Calculated properties

1. SnCaHf2O6 in Amm2, lattice fixed to that of SnSrHf2O6: PBE theoretical band gap Eg 3.29 eV
2. low-temperature Li3AsO4, [001] axis strained uniaxially by +2.4%: HSE06@PBE theoretical band gap Eg 6.11 eV
3. Ge3N4 in P31c, -2.4% (0001) biaxial strain, out-of-plane dimension fixed: PBEsol theoretical band gap Eg 2.62 eV
4. VTa2NbN4 in P3m1: r2SCAN theoretical band gap Eg 0.00 eV
5. In3P2Sb in P3m1, lattice fixed to that of In3As2Sb: PBEsol theoretical band gap Eg 0.00 eV
6. half-Heusler TaFeSb, [110] axis strained uniaxially by +1.5%: GW (G₀W₀@PBE) theoretical band gap Eg 0.55 eV [lab value: unstrained TaFeSb (F-43m): band gap 0.53 eV (room-temperature FTIR reflectance)]
7. In2SeS in P-6m2, +2% biaxial strain in the (0001) plane, other dimensions held: r2SCAN+rVV10 theoretical band gap Eg 0.67 eV
8. VAsBr, 2D slab, both in-plane lattice constants changed by +3%: PBEsol theoretical band gap Eg 0.00 eV
9. GeSnO3 in Amm2: GLLB-SC theoretical band gap Eg 2.30 eV
10. Ba2HgCuO4 in P4/mmm, (100) biaxial strain, ε = +2.4%: PBEsol theoretical band gap Eg 0.00 eV
11. WTiO4 in C2/m, (001) biaxial strain, ε = -0.5%: PBE theoretical band gap Eg 0.00 eV
12. Sb2SSeI2 in Pmn2_1, [010] axis strained uniaxially by +2.4%: HSE06@PBE theoretical band gap Eg 2.11 eV
13. W4Se7Te in P3m1, +2% (0001) biaxial strain, out-of-plane dimension fixed: PBE+D3(BJ) theoretical band gap Eg 0.57 eV
14. ScInAl2N4 in Pm, lattice fixed to that of ScGaAl2N4: rev-vdW-DF2 theoretical band gap Eg 2.44 eV
15. Pb2SnTiO6 in Pmm2, on the lattice of Ba2SnTiO6: PBE+U theoretical band gap Eg 1.69 eV
16. Zn4SiGe3N8 in P1: PBE0@PBE theoretical band gap Eg 4.12 eV
17. layered double perovskite BaLaCo2O6: HSE06 theoretical band gap Eg 0.00 eV
18. HfTa in R-3m, lattice fixed to that of TiTa: r2SCAN+rVV10 theoretical band gap Eg 0.00 eV
19. rock-salt ZnO: r2SCAN+D3(BJ) theoretical band gap Eg 1.61 eV [lab value: ZnO (phase not stated): band gap 3.37 eV (intrinsic ZnO)]
20. GaVC2 in P3m1, (0001) biaxial strain, ε = +2%: LDA theoretical band gap Eg 0.00 eV
21. wurtzite BP in P63mc: GW (G₀W₀@PBE) theoretical band gap Eg 1.62 eV [lab value: BP (F-43m): band gap 2.0 eV (300 K)]
22. Si5Ge7 in Cm: GFN1-xTB (tight binding) (remark: doubtful: the gap is so narrow that the bands may be crossed or inverted) theoretical band gap Eg 0.05 eV
23. In5GaAlN7 in R3m: BLYP (remark: doubtful: so small a gap may close between the k-points) theoretical band gap Eg 0.09 eV
24. Sn2Ge2Se3Te in Pm: HSE06 theoretical band gap Eg 0.84 eV
25. Nb2S3Se in P3m1: r2SCAN+rVV10 theoretical band gap Eg 0.00 eV
26. La7Ni3 in P6_3mc: optB86b-vdW theoretical band gap Eg 0.00 eV [lab value: band gap 0 eV (a metal, no gap)]
27. ScAlN2 in P4/mmm, (110) biaxial strain, ε = +0.8%: GW (G₀W₀@PBEsol) theoretical band gap Eg 1.85 eV
28. SrMg2Bi2 in P-3m1, lattice fixed to that of CaMg2Bi2: HSE06 theoretical band gap Eg 1.14 eV
29. HfZrO4 in P-4m2, (100) biaxial strain, ε = -3%: HSE06 theoretical band gap Eg 5.78 eV
30. RbNa5S6 in Amm2, +3% (010) biaxial strain, out-of-plane dimension fixed: HSE06 theoretical band gap Eg 1.98 eV
31. 2H-SnS2 in P-3m1, at 6 GPa: HSE06 theoretical band gap Eg 1.39 eV [lab value: SnS2 (P-3m1): band gap 2.2 eV (n-type)]
32. NbWS4 in Cm, [001] axis strained uniaxially by +1.6%: PBE+D3(BJ) theoretical band gap Eg 0.00 eV